First-principles data

SCAN gives FeSi-type cobalt monogermanide an electronic density of states near the Fermi level (within about 0.2 eV) of 0.228 states/eV per atom, a spin polarisation near the Fermi level of 35.70 % and a largest on-site spin moment of 1.076 μB. r²SCAN predicts that InBBi2 (R3m) (in the InBSb2 lattice) has a mean nearest-neighbour (NN) spacing of 2.457 Å and a d_avg (Bi site to first-shell neighbours) of 2.429 Å. PBE gives MgVGa2 (P-43m) a largest on-site spin moment of 2.480 μB. AM05 predicts that hcp cobalt (P6_3/mmc) ((0001) in-plane biaxial strain of +1.6%) (remark: doubtful) has an E(ε) − E(0) of 8.419 meV per atom. r²SCAN gives LaYAl2O6 (I-42m) ([100] axis strained uniaxially by +0.8%) a calculated band-gap energy of 4.23 eV. r²SCAN predicts that LiTlMn4O10 (Pm) has a largest on-site spin moment of 3.620 μB. MACE-MPA-0 (machine-learned potential) predicts that zinc-blende gallium(III) nitride ([111] axis strained uniaxially by +1%) has a lowest zone-center optical phonon frequency (negative if imaginary) of 488.0 cm⁻¹. PET-OMat-S (machine-learned potential) gives Ta3Co8Al (R3m) a volume per atom of 12.4 A^3/atom. PET-OMat-S (machine-learned potential) gives Ag3CuAu2Sn2 (Amm2) an E_form of -0.02 eV/atom. PBEsol gives InScO3 (P6_3/mmc) ((0001) in-plane biaxial strain of -1%) an E(ε) − E(0) of 3.161 meV per atom and a mean in-plane stress (negative in compression) of -3.887 GPa. PBEsol predicts that Ca2TiMnO6 (Fm-3m) (remark: not the ground state) has a largest on-site spin moment of 2.282 μB. PW91 predicts that SrV2C2 (P4mm) (FM) has a net magnetization of 0.07 μB/atom. MACE-MPA-0 (machine-learned potential) gives VCrB7C (Pm) (remark: without LO-TO splitting) a top zone-centre optical mode of 837 cm⁻¹. PBE predicts that TiNiGe (F-43m) (on the lattice of TiNiSn) has a calculated band-gap energy of 0.53 eV. r²SCAN gives C14 HfAl2 (P63/mmc) (+1% biaxial strain in the (0001) plane) a volume per atom of 17.3 A^3/atom. MACE-MPA-0 (machine-learned potential) gives ZnPtAgGa (F-43m) a lowest zone-center optical phonon frequency (negative if imaginary) of 77.22 cm⁻¹. SevenNet-l3i5 (machine-learned potential) gives Sn2TeS (P4/mmm) (in the Pb2TeS lattice) a modulus of rigidity (Hill average) of 18.47 GPa, a modulus of elasticity (Hill average) of 45.31 GPa, an elastic constant C11 of 51.71 GPa, an elastic constant C12 of 25.33 GPa, an elastic constant C13 of 5.66 GPa and an elastic constant C33 of 71.75 GPa. HSE06@PBE gives Al6P5As (P3m1) a calculated band-gap energy of 1.97 eV. LDA gives PdNi9Al2 (P4/mmm) ((001) in-plane biaxial strain of -3%) an electronic density of states near the Fermi level (within about 0.4 eV) of 1.174 states/eV per atom, a spin polarisation near the Fermi level of -25.28 % and a largest on-site spin moment of 0.371 μB. rigid-ion Morse (force field) gives MgTiO3 (P4mm) (at 5 GPa) (remark: doubtful: it relaxed to a cell whose proportions differ from the given one's by over 8%) a volume per atom of 11.1 A^3/atom. In the lab, MgTiO3 (R-3) at ambient pressure shows a volume of 10.26 Å³/atom (diffraction). PBEsol predicts that vacancy-ordered double perovskite Cs2PtCl6 (Fm-3m) (+0.75% biaxial strain in the (001) plane) (remark: without LO-TO splitting) has a top zone-centre optical mode of 334 cm⁻¹. In the lab, unstrained Cs2PtCl6 (Fm-3m) shows a highest zone-centre phonon of 335 cm⁻¹ (powder, Raman). LDA gives ScAlN2 (P3m1) (in the GaAlN2 lattice) a mean nearest-neighbour (NN) spacing of 1.856 Å and an avg. NN distance at the Sc site (4 neighbors) of 1.961 Å. PBEsol predicts that Ta4Mo2RuCo (R-3m) has a net magnetization of 0.15 μB/atom. PBEsol predicts that Pd2HgAg (C2/m) has an electronic DOS g(E_F) of 0.510 states/eV per atom and an avg. Fermi velocity v_F of 5.635 10⁵ m/s. r²SCAN gives GeTiO4 (P312) an a-axis lattice constant of 5.574 Å, a cell parameter along the c axis of 9.420 Å, a density of 2.418 g/cm³, a mean nearest-neighbour (NN) spacing of 1.752 Å, a shortest Ge nearest-neighbour distance of 1.721 Å and a longest Ge–X distance (X = first-shell neighbor) of 1.740 Å. LDA (VWN) predicts that Ni3Cu3In2 (R-3m) has an electronic density of states near the Fermi level (within about 0.2 eV) of 0.535 states/eV per atom. MACE-MPA-0 (machine-learned potential) predicts that LaNi2Sn2 (I4/mmm) (at 2 GPa) has a volume per atom of 20.8 A^3/atom. PBE gives SrCd3O4 (R-3m) a volume per atom of 14.3 A^3/atom. LDA gives BiPO4 (Cmcm) a direction-averaged hole mass m_h (harmonic mean) of 0.729 m0. PBEsol gives Fe3Sn (Fm-3m) a density of 9.192 g/cm³, a mean nearest-neighbour (NN) spacing of 2.561 Å, an a-axis lattice constant of 5.914 Å and an avg. NN distance at the Sn site (8 neighbors) of 2.561 Å. SevenNet-0+D3(BJ) (machine-learned potential) gives zinc(II) selenide (R3m) a volume per atom of 22.8 A^3/atom. When ZnSe (F-43m) is measured, the volume is 22.76 Å³/atom (diffraction). PBEsol predicts that HfWN2 (P-6m2) has an E_form of -1.10 eV/atom.